Simulation summary

GFN1-xTB (tight binding) run on tetragonal Ge1 Si3 (P4̄m2), +1.2% (100) biaxial strain finished: average volume per atom = 22.9 Å³ per atom
PET-MAD-S 1.6 (machine-learned potential) run on cubic Sc-La compound Sc₃La (Fm3̄m) finished: average volume per atom = 27.4 Å³ per atom
PBEsol run on tetragonal perovskite PTO, +1.2% uniaxial strain parallel to [001] (remark: doubtful: it relaxed to a cell whose proportions differ from the given one's by over 8%) finished: average volume per atom = 12.8 Å³ per atom; vs observed: unstrained PbTiO3 (P4mm): volume = 12.67 Å³/atom (158 K, diffraction)
r2SCAN+D3(BJ) run on tetragonal cadmium mercury selenide CdHgSe₂ (P4̄m2) finished: average volume per atom = 28.8 Å³ per atom
PBE run on trigonal hafnium molybdenum nitride HfMoN₂ (P3̄m1), +3% (0001) biaxial strain finished: average volume per atom = 11.5 Å³ per atom
PET-MAD-S 1.6+D3(BJ) (machine-learned potential) run on alpha-quartz germania, +2.4% (0001) biaxial strain finished: average volume per atom = 13.9 Å³ per atom; vs observed: unstrained GeO2 (P3121): volume = 13.54 Å³/atom (298 K, diffraction)
PET-MAD-S 1.6 (machine-learned potential) run on tetragonal zirconium titanium selenide ZrTiSe₄ (P4̄m2) finished: average volume per atom = 23.2 Å³ per atom; vs observed: ZrTiSe4 (P2/m): volume = 23.13 Å³/atom (diffraction)
PET-OMat-S (machine-learned potential) run on trigonal cesium rhodium copper carbide Cs₄RhCuC₄ (P3̄m1), +4.5% (112̄0) biaxial strain finished: average volume per atom = 30.9 Å³ per atom
PBE+D3(BJ) run on rhombohedral cadmium mercury telluride CdHgTe₂ (R3m) finished: average volume per atom = 35.4 Å³ per atom
SevenNet-l3i5+D3(BJ) (machine-learned potential) run on tetragonal magnesium zinc oxide MgZnO₂ (P4̄m2), -1% (001) biaxial strain finished: average volume per atom = 12.0 Å³ per atom
PBEsol run on Heusler CrFe₂Al finished: average volume per atom = 11.0 Å³ per atom
PBEsol run on gallium arsenide (GaAs), -2% (110) biaxial strain finished: average volume per atom = 22.0 Å³ per atom; vs observed: unstrained GaAs (F-43m): volume = 22.59 Å³/atom (diffraction)
PBE run on trigonal chromium molybdenum nitride CrMoN₂ (P3̄m1), +1.2% (0001) biaxial strain (remark: doubtful) finished: average volume per atom = 9.3 Å³ per atom
r2SCAN+D3(BJ) run on tetradymite-type Sb₂SeTe₂ (R3̄m), +3.6% uniaxial strain parallel to [0001] finished: average volume per atom = 31.6 Å³ per atom; vs observed: unstrained Sb2SeTe2 (R-3m): volume = 30.32 Å³/atom (302 K, diffraction)
LDA run on rhombohedral C1 Ge1 Si2 (R3m) finished: average volume per atom = 14.5 Å³ per atom
MACE-MPA-0 (machine-learned potential) run on hexagonal copper scandium oxide (CuScO₂) (P6₃mc), pressurized to 2.5 GPa finished: average volume per atom = 12.2 Å³ per atom; vs observed: CuScO2 (P63/mmc) at ambient pressure: volume = 12.77 Å³/atom (100 K, diffraction)
EAM (force field) run on monoclinic Fe-Co-Ni compound Fe₃Co₂Ni₂ (Cm) finished: average volume per atom = 11.4 Å³ per atom
SevenNet-0+D3(BJ) (machine-learned potential) run on cubic perovskite yttrium orthoaluminate (Pm3̄m), pressurized to 10 GPa finished: average volume per atom = 9.6 Å³ per atom; vs observed: YAlO3 (P63/mmc) at ambient pressure: volume = 12.34 Å³/atom (diffraction)
LDA run on rhombohedral antimony(III) telluride (Sb₂Te₃) (R3̄m), pressurized to 4.5 GPa finished: average volume per atom = 28.9 Å³ per atom; vs observed: Sb2Te3 (R-3m) at ambient pressure: volume = 31.97 Å³/atom (302 K, diffraction)
PET-MAD-S 1.6 (machine-learned potential) run on BaSrZr2O6 (P4/mmm), +0.75% biaxial strain in the (001) plane finished: average volume per atom = 14.7 Å³ per atom
SevenNet-0 (machine-learned potential) run on BaTaO3 (Pm-3m) finished: average volume per atom = 14.2 Å³ per atom
PBEsol run on monoclinic Lu1 Nb1 O8 Sc1 Ta1 (P2), +4.5% (010) biaxial strain finished: average volume per atom = 12.5 Å³ per atom
SevenNet-l3i5 (machine-learned potential) run on hexagonal Pb1 Ru4 Si1 (P6̄m2) finished: average volume per atom = 15.2 Å³ per atom
SevenNet-0 (machine-learned potential) run on YNbO4 (P21), at 3 GPa finished: average volume per atom = 12.2 Å³ per atom; vs observed: YNbO4 (C2/c) at ambient pressure: volume = 12.36 Å³/atom (diffraction)